We ran PBEsol on HSE06 bands + SOC on magnesium monoxide and found that its isotropically averaged electron mobility μ_e at room temperature is 293.6 cm²/Vs. Measurements on it find an electron mobility of 10 cm²/(V s).
We ran GGA-PBE on AlN2Sc (space group P-4m2, no. 115) (-0.75% equibiaxial strain in (100)) and found that its conduction-band effective mass is 0.61 mₑ.
When BeZnSeTe (space group P3m1) (-1.5% biaxial strain in the (0001) plane, other dimensions held) is calculated with PET-OMat-S+D3(BJ) (machine-learned potential), the total energy per atom referenced to zero strain is 5.005 meV per atom and the half-trace of the in-plane stress tensor (compression negative) is -2.460 GPa.
We ran PET-OMAD-S (machine-learned potential) on GaPt3 (space group I4/mcm, no. 140) and found that its bulk modulus K is 222 GPa.
When Ag3Cl4Na (space group Pm-3m, no. 221) is calculated with PW91, the calculated E_gap is 1.1 eV.
We ran r²SCAN on CdSb2Zn2 (space group P-3m1, no. 164) and found that its D(E) averaged from about 0.2 eV below to about 0.2 eV above E_F is 0.226 states/eV per atom.
We ran GW (G₀W₀@PBE) on AlBP2 (space group P-4m2, no. 115) (pressure: 10 GPa) and found that its calculated E_gap is 1.0 eV.
When WMoB (space group P3m1) is calculated with PET-OMat-S (machine-learned potential), the arithmetic mean of the Voigt and Reuss shear moduli is 123.8 GPa, the VRH Young's modulus is 320.8 GPa, the C11 is 428.2 GPa, the C12 is 156.4 GPa, the C13 is 183.4 GPa and the C33 is 448.5 GPa.
When AlBPSb (space group P3m1, no. 156) (pressure: 12 GPa) is calculated with GGA-PBEsol, the lowest optical-branch frequency at the BZ center (negative for an imaginary mode) is 59.07 cm^-1, the average lattice thermal conductivity at room temperature is 57.81 W/(m·K), the in-plane (⊥ c) lattice thermal conductivity at room temperature is 69.37 W/(m·K), the c-axis κ_lat at room temperature is 34.70 W/(m·K) and the directionally averaged lattice thermal conductivity at room temperature without isotope scattering is 59.54 W/(m·K).
When rutile osmium(IV) oxide is calculated with GGA-PBE (remark: doubtful: it includes the strain energy of another functional's geometry), the formation energy per atom is -0.9 eV atom⁻¹. Experiment gives it a formation enthalpy of -295.8 kJ/mol (298.15 K, solid-electrolyte emf with DSC heat capacity).
When MgSe2Zn (space group R-3m, no. 166) is calculated with HSE, the calculated lowest direct bandgap is 1.604 eV.
When Hf2Pd (space group I4/mmm, no. 139) (+1% equibiaxial strain in (001)) is calculated with GGA-PBEsol, the ρ_0λ within the basal plane is 12.21 10⁻¹⁶ Ω m², the bulk resistivity × MFP, c direction is 12.73 10⁻¹⁶ Ω m², the total energy per atom referenced to zero strain is 2.049 meV per atom and the half-trace of the in-plane stress tensor (compression negative) is 1.827 GPa.
We ran GGA-PBEsol on GeIrRuTi (space group P4mm, no. 99) and found that its ρ_0λ within the basal plane is 9.025 10⁻¹⁶ Ω m² and its bulk resistivity × MFP, c direction is 28.88 10⁻¹⁶ Ω m².
When GeNbSb (space group P4/nmm, no. 129) is calculated with r²SCAN, the V/N is 19 Å^3/atom.
We ran PBE0@PBE on NaCl-type calcium monosulfide (+2% [001] uniaxial strain, lateral dimensions fixed) and found that its calculated lowest direct bandgap is 5.118 eV. In experiments on unstrained CaS (Fm-3m), the smallest direct gap is 5.34 eV.
We ran MACE-MPA-0 (machine-learned potential) on α-lithium aluminium oxide (+0.8% equibiaxial strain in (11-20)) and found that its V/N is 8 Å^3/atom. In experiments on unstrained LiAlO2 (P41212), the volume is 10.52 Å³/atom (diffraction).
When CsCl-type RuTi is calculated with GGA-PBEsol, the D(E) averaged from about 0.4 eV below to about 0.4 eV above E_F is 0.285 states/eV per atom.
When CrB-type calcium monosilicide is calculated with GGA-PBEsol, the V/N is 23 Å^3/atom. Measurements on it find a volume of 24.22 Å³/atom (diffraction).
When Na (space group Im-3m) (-1% biaxial strain in the (110) plane) is calculated with GGA-PBE, the D(E) averaged from about 0.2 eV below to about 0.2 eV above E_F is 0.455 states/eV per atom, the average Fermi velocity is 10.76 10⁵ m/s, the Drude plasma energy ħω_p averaged over directions is 6.055 eV and the ρ_0λ averaged over transport directions is 13.92 10⁻¹⁶ Ω m². Experimentally, unstrained Na (Im-3m) has a plasma energy of 5.7 eV (Drude fit to optical data).
When BaLi5 (space group P6/mmm) is calculated with LDA (remark: without LO-TO splitting), the highest phonon wavenumber at q = 0 (without LO–TO splitting) is 340 cm^-1.
We ran r²SCAN on alpha-calcium difluoride and found that its calculated lowest direct bandgap is 8.319 eV. Experimentally, CaF2 (Fm-3m) has a smallest direct gap of 12.1 eV (far-UV reflectance).
When aluminium arsenide (under uniaxial strain of +1% in the [111] direction) is calculated with GGA-PBEsol, the bulk modulus K is 70 GPa. When unstrained AlAs (F-43m) is measured, the bulk modulus is 74 GPa (X-ray diffraction in a diamond anvil cell).
We ran SCAN on rhombohedral germanium(II) telluride and found that its calculated E_gap is 0.4 eV. In experiments on it, the band gap is 0.6 eV (distorted rock salt).
When GaAl2PAs2 (space group I-4m2) is calculated with GGA-PBEsol, the formation energy per atom is -0.4 eV atom⁻¹.
We ran AM05 on N2TiW (space group P-6m2, no. 187) and found that its D(E) averaged from about 0.2 eV below to about 0.2 eV above E_F is 0.220 states/eV per atom and its average Fermi velocity is 2.398 10⁵ m/s.
We ran r²SCAN on AlRu2Ta (space group P4/mmm, no. 123) (remark: without LO-TO splitting) and found that its highest phonon wavenumber at q = 0 (without LO–TO splitting) is 326 cm^-1.
When CMoN2Nb2 (space group P-6m2, no. 187) is calculated with GGA-PBEsol, the formation energy per atom is -0.8 eV atom⁻¹.
We ran GGA-PBE on AuCuInPd (space group P3m1, no. 156) and found that its calculated E_gap is 0.0 eV.
We ran PET-OMAD-S (machine-learned potential) on GaAlAs2 (space group R-3m) and found that its V/N is 18 Å^3/atom.
We ran LDA on Pb2SSnTe2 (space group P-3m1, no. 164) and found that its V/N is 29 Å^3/atom.
We ran r²SCAN on CLi (space group Immm, no. 71) (pressure: 2 GPa) and found that its V/N is 11 Å^3/atom. As measured, CLi (Immm) at ambient pressure has a volume of 11.99 Å³/atom (diffraction).
When MoTaNbC3 (space group I4mm) is calculated with MACE-MPA-0 (machine-learned potential), the V/N is 11 Å^3/atom.